First-principles data

Task: estimate the DFT-PBE result for a sheet of VSn2PtS8 (-0.8% biaxial strain in its plane).
Answer: density of states within about 0.2 eV of the Fermi level 0.261 states/eV per atom, spin polarisation near the Fermi level 99.83 % and largest spin moment on one atom 0.926 μB

Q: What does PBE+rVV10L give for InNbS2Se2 (Pm) (+1.5% uniaxial strain along [001]) (remark: doubtful)?
A: The density of states within about 0.2 eV of the Fermi level is 0.234 states/eV per atom.

Q: What does BLYP give for Nb<sub>2</sub>CO (P-6m2, hexagonal)?
A: The density of states within about 0.2 eV of the Fermi level is 0.133 states/eV per atom.

Task: estimate the r²SCAN+rVV10 result for Hf<sub>4</sub>CN<sub>3</sub> (R-3m, rhombohedral).
Answer: density of states within about 0.2 eV of the Fermi level 0.259 states/eV per atom

Task: estimate the DFT-PBEsol result for CuInO2 (P4mm).
Answer: density of states within about 0.2 eV of the Fermi level 0.302 states/eV per atom and mean Fermi velocity 5.527 10⁵ m/s

Task: estimate the PBE+D3(BJ) result for intermetallic AgCuAu<sub>2</sub>Sn<sub>2</sub> (Immm, orthorhombic) (uniaxially strained by +0.75% along [001]).
Answer: density of states within about 0.2 eV of the Fermi level 0.340 states/eV per atom

Task: estimate the r²SCAN+rVV10 result for PbSiPAs (R3m, rhombohedral) (at 4 gigapascals) (remark: doubtful).
Answer: density of states within about 0.2 eV of the Fermi level 0.276 states/eV per atom

Q: What does DFT (LDA) give for ordered ZrS<sub>1.5</sub>Te<sub>0.5</sub> (P3m1, trigonal) (+3% (0001) biaxial strain)?
A: The density of states within about 0.2 eV of the Fermi level is 0.389 states/eV per atom.

Task: estimate the DFT-PBEsol result for the niobium molybdenum oxide Nb<sub>3</sub>MoO<sub>6</sub> (R3, rhombohedral) (+0.5% (0001) biaxial strain).
Answer: density of states within about 0.2 eV of the Fermi level 0.667 states/eV per atom, energy relative to the unstrained cell 0.508 meV/atom and mean in-plane stress, positive in tension 1.591 GPa

Task: estimate the DFT-PBE result for CaCdO2 (P4/mmm) (remark: doubtful: the k-mesh, or the interpolation on it, may be too coarse).
Answer: density of states within about 0.2 eV of the Fermi level 0.090 states/eV per atom

Task: estimate the rev-vdW-DF2 result for CrCo3Tl2Se4 (P-4m2) (+3.6% shear strain between [110] and [001]) (remark: doubtful).
Answer: density of states within about 0.2 eV of the Fermi level 0.517 states/eV per atom, spin polarisation near the Fermi level 40.24 %, largest spin moment on one atom 2.589 μB, energy relative to the unstrained cell 1.371 meV/atom and shear stress 0.609 GPa

Task: estimate the DFT (LDA) result for TaWC2 (R-3m).
Answer: density of states within about 0.2 eV of the Fermi level 0.373 states/eV per atom and mean Fermi velocity 7.528 10⁵ m/s

Q: What does DFT-PBE give for Ag (Im-3m, cubic)?
A: The density of states within about 0.2 eV of the Fermi level is 0.288 states/eV per atom, the mean Fermi velocity is 13.69 10⁵ m/s, the elastic constant C11 is 84.32 GPa, the elastic constant C12 is 93.16 GPa and the elastic constant C44 is 54.17 GPa.

Q: What does DFT (LDA) give for the copper iron selenide CuFeSe<sub>2</sub> (P3m1, trigonal) (-1.5% (0001) biaxial strain)?
A: The density of states within about 0.2 eV of the Fermi level is 1.120 states/eV per atom, the mean Fermi velocity is 2.050 10⁵ m/s, the spin polarisation near the Fermi level is -37.13 % and the largest spin moment on one atom is 2.911 μB.

Task: estimate the BLYP result for CsCl-type PdMn (remark: not the ground state).
Answer: density of states within about 0.2 eV of the Fermi level 0.574 states/eV per atom, spin polarisation near the Fermi level -54.92 % and largest spin moment on one atom 3.914 μB
As measured, PdMn (CuAuI type, P4/mmm) has an ordered moment of 4.4 μB (for Mn, 298 K, neutron diffraction).

Task: estimate the rev-vdW-DF2 result for intermetallic MoAl (Cmmm, orthorhombic).
Answer: density of states within about 0.2 eV of the Fermi level 0.571 states/eV per atom and mean Fermi velocity 6.125 10⁵ m/s

Task: estimate the DFT-PBE result for the zirconium titanium nitride ZrTi<sub>2</sub>N<sub>3</sub> (P-3m1, trigonal).
Answer: density of states within about 0.2 eV of the Fermi level 0.375 states/eV per atom

Q: What does DFT (LDA) give for intermetallic TiNi (P-6m2, hexagonal) (at 7.5 gigapascals)?
A: The density of states within about 0.2 eV of the Fermi level is 1.214 states/eV per atom and the mean Fermi velocity is 2.557 10⁵ m/s.

Task: estimate the LDA (VWN) result for the hafnium telluride HfTe<sub>2</sub> (P-3m1, trigonal) (uniaxially strained by +2.4% along [0001]).
Answer: density of states within about 0.2 eV of the Fermi level 0.314 states/eV per atom and mean Fermi velocity 5.229 10⁵ m/s

Task: estimate the DFT-PBEsol result for the niobium tungsten oxide NbWO<sub>5</sub> (I4mm, tetragonal) (at 4.5 gigapascals).
Answer: density of states within about 0.2 eV of the Fermi level 0.261 states/eV per atom

Q: What does DFT-PBEsol give for the lithium gold phosphide Li<sub>2</sub>AuP (P6<sub>3</sub>/mmc, hexagonal) (+2.4% (0001) biaxial strain)?
A: The density of states within about 0.2 eV of the Fermi level is 0.073 states/eV per atom, the energy relative to the unstrained cell is 11.93 meV/atom and the mean in-plane stress, positive in tension is 5.002 GPa.

Q: What does DFT (LDA) give for the lanthanum vanadium oxide LaVO<sub>3</sub> (Pm-3m, cubic)?
A: The density of states within about 0.2 eV of the Fermi level is 0.532 states/eV per atom, the spin polarisation near the Fermi level is 22.29 % and the largest spin moment on one atom is 0.524 μB.
In the lab, LaVO3 (distorted perovskite, Pnma) shows an ordered moment of 1.3 μB (for V, neutron scattering).

Q: What does DFT-PBEsol give for PdPt<sub>3</sub>GeSi<sub>3</sub> (Pm, monoclinic)?
A: The density of states within about 0.2 eV of the Fermi level is 0.239 states/eV per atom.

Q: What does DFT-PBEsol give for PVO<sub>4</sub> (Cmmm, orthorhombic) (constrained to the PNbO<sub>4</sub> lattice)?
A: The density of states within about 0.2 eV of the Fermi level is 0.384 states/eV per atom and the spin polarisation near the Fermi level is 79.22 %.